DFT results

PBEsol predicts that RhNiAl2 (P4/mmm) (at 4.5 GPa) has a volume of 12.3 A^3/atom.
PBEsol predicts that NbCrAlC (P-6m2) (+2.4% biaxial strain in the (11-20) plane) has a volume of 13.1 A^3/atom.
PET-OMat-S (machine-learned potential) predicts that 4H-Ge (#194) has a volume of 24.0 A^3/atom. Experimentally, Ge (Fd-3m) has a volume of 22.64 Å³/atom (298 K, diffraction).
PBEsol predicts that the lead calcium tantalum oxide Pb2CaTa3O9 (#123) has a volume of 13.0 A^3/atom.
GFN1-xTB (tight binding) predicts that the gallium aluminum arsenide Ga2AlAs3 (#8) (Cm chemical order, 44% hetero-pairs) has a volume of 23.2 A^3/atom.
r²SCAN predicts that the barium silver sulfide BaAg2S2 (#164) has a volume of 24.3 A^3/atom. Measurements on it find a volume of 23.97 Å³/atom (diffraction).
SevenNet-l3i5 (machine-learned potential) predicts that alpha-SnCN2H5I3 (Amm2) has a volume of 21.9 A^3/atom. When it is measured, the volume is 21.13 Å³/atom (340 K, diffraction).
PBEsol gives Mg3HgS3Se (#6) a volume of 24.0 A^3/atom.
PBE+D3(BJ) predicts that the zirconium telluride ZrTe2 (#164) has a volume of 28.4 A^3/atom.
PBE+D3(BJ) predicts that Sr2SeCl2 (#72) has a volume of 34.4 A^3/atom.
MACE-MPA-0 (machine-learned potential) gives Zr2WSiO8 (#160) (uniaxial strain ε = +2.25% along [0001]) a volume of 26.4 A^3/atom.
PBE gives MgGeN2 (#160) (biaxially strained by +1% in the (0001) plane) a volume of 12.5 A^3/atom.
r²SCAN gives Hf3NbC4 (Pm-3m) a volume of 12.1 A^3/atom.
PET-MAD-S 1.6+D3(BJ) (machine-learned potential) gives the zirconium platinum silicide ZrPtSi (#216) (biaxially strained by -1% in the (001) plane) a volume of 18.6 A^3/atom. In the lab, unstrained ZrPtSi (Pnma) shows a volume of 16.17 Å³/atom (295 K, diffraction).
PET-OMat-S (machine-learned potential) predicts that LiHg3 intermetallic (#194) (biaxially strained by +3.6% in the (0001) plane) has a volume of 23.4 A^3/atom.
PET-OMAD-S (machine-learned potential) predicts that NaGa4 intermetallic (#139) has a volume of 19.6 A^3/atom. In the lab, it shows a volume of 19.96 Å³/atom (diffraction).
PBEsol gives the tin silicide SnSi5 (#119) (uniaxial strain ε = -2.4% along [100]) a volume of 21.8 A^3/atom.
PBE+D3(BJ) predicts that Mo4S7Se (#8) (uniaxial strain ε = +1% along [010]) has a volume of 17.7 A^3/atom.
PET-MAD-S 1.6 (machine-learned potential) gives MgZnO2 (R3m) (at 4 GPa) a volume of 11.5 A^3/atom.
PBE predicts that SnGe3O8 (#47) has a volume of 10.5 A^3/atom.
SevenNet-l3i5 (machine-learned potential) gives Zn3TeO6 (#146) a volume of 11.3 A^3/atom. In the lab, Zn3TeO6 (C2/c) shows a volume of 11.32 Å³/atom (293 K, diffraction).
r²SCAN predicts that WSn2 intermetallic (#181) has a volume of 19.4 A^3/atom.
PBEsol gives RhAl3 (P4/mmm) a volume of 15.0 A^3/atom.
PBEsol gives TiNbCu3 intermetallic (#107) (biaxially strained by +0.5% in the (001) plane) a volume of 13.7 A^3/atom.
AM05 gives MnNiAlSn intermetallic (#216) a volume of 14.9 A^3/atom.
LDA predicts that FeCo2Ni3 intermetallic (#10) (biaxially strained by +0.5% in the (001) plane) has a volume of 10.2 A^3/atom.
PBEsol predicts that beta-HfMo2O8 (#15) (biaxially strained by +1% in the (001) plane) has a volume of 12.9 A^3/atom.
PBEsol gives orthorhombic ZnGeN2 a volume of 11.4 A^3/atom. In experiments on it, the volume is 11.40 Å³/atom (diffraction).
PBE gives NbRu intermetallic (#123) a volume of 15.9 A^3/atom. Experiment gives it a volume of 15.88 Å³/atom (diffraction).
PBEsol gives the tantalum niobium molybdenum carbide Ta2Nb3MoC6 (#156) (biaxially strained by -3% in the (11-20) plane) a volume of 10.4 A^3/atom.
PBEsol predicts that Pb2TeS (#123) has a volume of 30.4 A^3/atom.
LDA gives rock-salt VC a volume of 8.6 A^3/atom. In the lab, VC (Fm-3m) shows a volume of 9.14 Å³/atom (diffraction).